DFT results

At the r2SCAN level, SrZnO2 (Pnma) shows an average ε_∞ of 3.879 and a static refractive index n(0) averaged over directions of 1.970.

According to r2SCAN, CaPbScIn (F-43m) has a lowest ω_opt(Γ) (< 0 if imaginary) of 96.15 1/cm.

According to r2SCAN, SnMgSr (Pnma) has a mean atomic volume of 30 Å³/atom. In the lab, it shows a volume of 29.35 Å³/atom (diffraction).

At the PBEsol level, Ga2SrSe2Te2 (Cccm) shows an elastic Debye temperature θ_D of 198.3 K.